RPBE gives B1 lithium chloride (external pressure of 1.5 GPa) a calculated smallest direct gap of 6.943 eV. When LiCl (Fm-3m) at ambient pressure is measured, the band gap is 9.33 eV. HSEsol gives BiSbTe3 (P2/m) (+3% uniaxial strain along [010]) a calculated smallest direct gap of 0.303 eV. HSE06 gives a 2D form of SnPtS<sub>4</sub> (isotropic in-plane strain of +2%) a calculated smallest direct gap of 2.616 eV. HSE06@PBE gives tetragonal ordered Sn<sub>0.5</sub>Ge<sub>0.5</sub>O (P4/nmm) ((001) biaxial strain, ε = -3%) a calculated smallest direct gap of 2.624 eV. PBEsol predicts that trigonal Cd<sub>6</sub>S<sub>2</sub>Se<sub>3</sub>Te (P31m) (-1.2% uniaxial strain parallel to [0001]) has a calculated smallest direct gap of 0.743 eV. GW (G₀W₀@PBE) gives trigonal InGa<sub>2</sub>N<sub>3</sub> (P3m1) a calculated smallest direct gap of 0.946 eV. r2SCANh gives monoclinic barium tellurite (BaTeO<sub>3</sub>) (P2<sub>1</sub>/m) a calculated smallest direct gap of 3.653 eV. Experiment gives it a smallest direct gap of 3.8 eV (powder, diffuse reflectance). PBE0@PBE gives trigonal lanthanum lutetium oxide (LaLuO<sub>3</sub>) (P-3m1) (external pressure of 3 GPa) a calculated smallest direct gap of 6.243 eV. Experiment gives LaLuO3 (Pnma) an optical gap of 5.6 eV (at an unstated temperature, on a single crystal).